Computed values

Q: What does PET-OMat-S (machine-learned potential) give for B<sub>4</sub>Ni<sub>2</sub>Ta (No. 71)?
A: The lowest optical phonon at the zone centre (negative if imaginary) is 135.2 cm⁻¹.

In the lab, Co2SnTi (Fm-3m) shows an ordered moment of 1.03 μB (for Co, Moment per Co).
Q: What does GGA-PBEsol give for L21 Co<sub>2</sub>SnTi?
A: The density of states within about 0.2 eV of the Fermi level is 0.393 states/eV per atom, the mean Fermi velocity is 2.755 10⁵ m/s, the spin polarisation near the Fermi level is 38.02 % and the largest spin moment on one atom is 1.033 μB.